First-principles data

crystal; space group; method; atomic volume [Å^3/atom]; measured
CaWO4; P2/c, monoclinic; HSE06; 13; CaWO4 (I41/a): volume = 13.04 Å³/atom (298 K, diffraction)